First-principles data

compound  space group  system  theory  remark  result  experiment
rhombohedral germanium(II) telluride  -  -  r2SCAN meta-GGA  -  calculated band gap Eg 0.62 eV  band gap = 0.6 eV (distorted rock salt)
TiMoN  P3m1  neutral antisite titanium on the molybdenum sublattice (Ti_Mo), 27-atom cell, from the pure elements  DFT (PBE)  doubtful: it includes the strain energy of another functional's geometry  defect formation energy -1.66 eV  -
zincblende gallium monophosphide(110)  F-43m  15.4 Å film  DFT (PBEsol)  -  conduction band minimum below the vacuum level 4.30 eV  electron affinity = 3.45 eV (single crystal, (110) face, cleaved surface, approximate preliminary value, photoemission)
TiPBr  P3m1  sheet, 3 layers  rVV10  -  cleaving energy 0.45 J m-2  -
TiVO4  I-4m2  -  MACE-MPA-0 (machine-learned potential)  -  volume per atom 11.6 Å³ per atom  -
B4 zinc monoxide(10-10)  -  5.7 Å film  DFT (PBEsol)  -  conduction band minimum below the vacuum level 4.65 eV  electron affinity = 4.6 eV ((10-10) face)
Mg2GeSiO6  R3  neutral antisite magnesium on the germanium sublattice (Mg_Ge), 40-atom cell  HSEsol  -  calculated largest gap near EF 5.350 eV; calculated occupied-unoccupied gap 0.227 eV; total spin magnetic moment of the cell 2 μ_B; largest on-site spin moment 0.216 μ_B  -
GeSb2Se2Te2  R3m  -  rev-vdW-DF2  -  volume per atom 28.5 Å³ per atom  -
Na3Cl2I  P-3m1  neutral interstitial hydrogen atom (H_i), under +2.4% of biaxial strain in the (0001) plane (on the ordered crystal's own axes), 24-atom cell  DFT (PBE)  -  largest host-atom relaxation distance 0.151 angstrom  -
GeSiN2O  Cm  -  DFT (PBE)  -  lattice parameter a 5.674 angstrom; cell parameter along the b axis 9.167 angstrom; c 5.034 angstrom; lattice angle β of the conventional cell 90.52 deg  -
Si2CO6  C222  -  HSE06@PBE  -  calculated band gap Eg 7.94 eV  -
Cu4SbAs  P4mm  neutral vacant copper site (Va_Cu) (next to 2 As, 8 Cu and 2 Sb), 24-atom cell, from the pure elements  PET-OMAD-S (machine-learned potential)  -  defect formation energy 0.19 eV  -
GaS  P63mc  sheet, 2 layers  PBEsol+D3  -  E_vac − E_VBM 5.84 eV  GaS (P63/mmc): ionisation energy = 6.5 eV (ultraviolet photoemission in ultrahigh vacuum)
CaAl2Si2-type BaCd2As2(10-11)  P-3m1  3.5 Å film  HSE06 hybrid DFT  -  conduction band minimum below the vacuum level 2.69 eV  -
AgSe  -  (110) thin film, about 10 Å thick, with Te for the outermost Se  DFT (PBE)  -  E_vac − EF 5.36 eV  -
In2GaAlSb4  P-4m2  tin at the antimony position (Sn_Sb) (next to 2 Al and 2 In), 25% Sn  DFT (PBEsol)  -  calculated occupied-unoccupied gap 0.000 eV  -
eta-AuSn4(001)  Ccce  6.5 Å film  r2SCAN meta-GGA  doubtful  electronic density of states near the Fermi level (within about 0.2 eV) 0.545 states/eV per atom  -
TiReSi  P-62m  -  DFT (PBEsol)  -  electronic density of states near the Fermi level (within about 0.2 eV) 0.240 states/eV per atom  -
vanadium(IV) selenide  P-3m1  isolated sheet, 3 layers  vdW-DF  -  net magnetization 0.19 Bohr magnetons per atom  -
aluminum chloride oxide  Pmmn  isolated sheet, 3 layers  PET-OMat-S+D3(BJ) (machine-learned potential)  -  cleaving energy 0.24 J m-2  -
CrBr2Cl  -  sheet  SevenNet-l3i5 (machine-learned potential)  -  formation enthalpy -1.01 eV/atom  -
Tl2WCl6  Fm-3m  (111) surface, 17.4 Å film  DFT (PBEsol)  -  E_vac − EF 4.55 eV  -
LaSnPb2  P4/mmm  -  rSCAN  -  ω_max(Γ) of the simulation cell 122.8 cm-1  -
barium zinc fluoride(010)  Cmc21  14.6 Å film  DFT (PBEsol)  -  conduction band minimum below the vacuum level 2.62 eV  -